Calculated properties

At the GGA-PBE level, Bi2AlGaO6 (No. 146) (remark: doubtful: it includes the strain energy of another functional's geometry) shows a formation enthalpy of -1.7 eV per atom.

As measured, TaAl (phase not stated) has a formation enthalpy of -19.2 kcal/mol (298 K). At the LAK level, TaAl (R-3m) (remark: doubtful: it includes the strain energy of another functional's geometry) shows a formation enthalpy of -0.1 eV per atom.

At the PET-MAD-S 1.6 (machine-learned potential) level, Sc2GaAlN4 (No. 139) shows a formation enthalpy of -1.4 eV per atom.

At the r²SCAN+rVV10 level, SrGa2Al2 (No. 12) (remark: doubtful: it includes the strain energy of another functional's geometry) shows a formation enthalpy of -0.4 eV per atom.

At the SCAN level, B3AlP2As2 (No. 8) (remark: doubtful: it includes the strain energy of another functional's geometry) shows a formation enthalpy of -0.2 eV per atom.

As measured, FeCl2 (R-3m) has a formation enthalpy of -1.1808 eV/atom (298.15 K). At the optB88-vdW level, FeCl2 (Pnn2) shows a formation enthalpy of -1.0 eV per atom.

According to GGA-PBEsol, a two-dimensional (2D) nanosheet of GaSe has a formation enthalpy of -0.5 eV per atom.

At the GGA-PBEsol level, TaSi2CGe2 (No. 156) shows a formation enthalpy of 0.3 eV per atom.

At the r²SCAN level, Mg3ZnSe4 (P-43m) shows a formation enthalpy of -1.3 eV per atom.

According to MACE-MPA-0 (machine-learned potential), HfTiGe2Si2 (F222) has a formation enthalpy of -0.4 eV per atom.

According to GGA-PBE, Zn2SSe (No. 156) has a formation enthalpy of -0.8 eV per atom.

In experiments on AuIn (phase not stated), the formation enthalpy is -10.8 kcal/mol (298.15 K). At the GGA-PBEsol level, AuIn (No. 225) shows a formation enthalpy of -0.2 eV per atom.

In the lab, NiSi (Pnma) shows a formation enthalpy of -86.3 kJ/mol. At the MACE-MPA-0 (machine-learned potential) level, NiSi (No. 65) shows a formation enthalpy of -0.3 eV per atom.

According to GGA-PBE, TiTaRuAl (No. 99) has a formation enthalpy of -0.3 eV per atom.

Measurements on MgZn2 (P63/mmc) find a formation enthalpy of -32.7 kJ/mol, or -0.113 eV/atom (298 K, tin solution calorimetry). At the MACE-MPA-0 (machine-learned potential) level, MgZn2 (No. 12) shows a formation enthalpy of 0.0 eV per atom.

According to PBE+U, AgNiZr2F11 (No. 12) has a formation enthalpy of -3.4 eV per atom.

According to PW91, Ag2Au2SSe (Amm2) (remark: doubtful: it relaxed to a cell whose proportions differ from the given one's by over 8%) has a formation enthalpy of 0.1 eV per atom.

According to LDA, Ge3Si3N8 (R3) has a formation enthalpy of -0.8 eV per atom.

According to PET-OMat-S (machine-learned potential), In3Al4P3As4 (No. 160) has a formation enthalpy of -0.4 eV per atom.

According to MACE-MPA-0 (machine-learned potential), Cd4S2SeTe (P3m1) (P3m1 order with 10% unlike pairs) has a formation enthalpy of -0.6 eV per atom.

At the MACE-MPA-0 (machine-learned potential) level, Zn2HfSnO6 (No. 14) shows a formation enthalpy of -2.2 eV per atom.

According to r²SCAN+D3(BJ)-ATM, Nb4VN5 (No. 139) (remark: doubtful: it includes the strain energy of another functional's geometry) has a formation enthalpy of -1.2 eV per atom.

At the MACE-MPA-0 (machine-learned potential) level, Ba8As4OH2 (No. 139) shows a formation enthalpy of -1.2 eV per atom.

According to r²SCAN, Pb2TiSnO6 (No. 123) (remark: doubtful: it includes the strain energy of another functional's geometry) has a formation enthalpy of -2.1 eV per atom.